Calculated properties

## Ga<sub>2</sub>Se<sub>2</sub>Te (R-3m), on the lattice of Sb2Se2Te
DFT (LDA) results
density of states N(E) averaged over approximately E<sub>F</sub> ± 0.2 eV: 0.538 states/eV per atom

## ZrO<sub>2</sub> (Pca2<sub>1</sub>), +2.25% uniaxial strain along [001]
rigid-ion Morse (force field) results
V/N: 11.6 Å^3/atom
experimental value: unstrained ZrO2 (Pca21): volume = 11.28 Å³/atom (diffraction)

## PtNiSi2 (Pmn21), on the lattice of PtPdSi2
TPSS results
calculated bandgap energy: 0.00 eV

## Cd<sub>4</sub>ZnSe<sub>5</sub> (I-4m2), +0.8% uniaxial strain along [001]
DFT-PBEsol results
effective mass of electrons: 0.06 m_0

## HfCoVSi<sub>2</sub> (I-4m2)
TPSS results
magnetic moment: 0.37 μB/atom

## RbCl (Fm-3m), on the lattice of RbBr
DFT-PBEsol results
remark: without LO-TO splitting
highest optical phonon frequency at Γ: 75 cm^-1
experimental value: RbCl (Fm-3m): highest zone-centre phonon = 118 cm⁻¹ (film, far-infrared transmission)

## CdSn2GeO4 (Cm)
rev-vdW-DF2 results
enthalpy of formation: -1.20 eV/atom

## Ge3Si (P3m1), -0.75% biaxial strain in the (0001) plane
PET-OMat-S (machine-learned potential) results
V/N: 22.6 Å^3/atom

## InGaAs<sub>2</sub> (Cm), +2.4% uniaxial strain along [100]
DFT-PBE results
a-axis length: 22.49 Å
unit cell dimension b: 4.195 Å
c-axis length: 7.329 Å
mass density: 5.141 g/cm^3
mean nearest-neighbor separation: 2.551 Å
shortest bond length from As to its first coordination sphere: 2.496 Å

## spinel Mg<sub>2</sub>SiO<sub>4</sub>
DFT-PBEsol results
effective mass of electrons: 0.38 m_0

## BiMn2ScO6 (R3), -2.4% biaxial strain in the (0001) plane
MACE-MPA-0 (machine-learned potential) results
V/N: 12.0 Å^3/atom

## MnTe (P6<sub>3</sub>/mmc), +1.5% biaxial strain in the (11-20) plane, other dimensions held
PBE+rVV10L results
⟨v<sub>F</sub>⟩: 3.403 10⁵ m/s
largest atomic spin magnetic moment: 3.794 μB
experimental value: MnTe (P63/mmc): ordered moment = 4.62 μB (for Mn, at 2 K, by neutron diffraction, on a single crystal)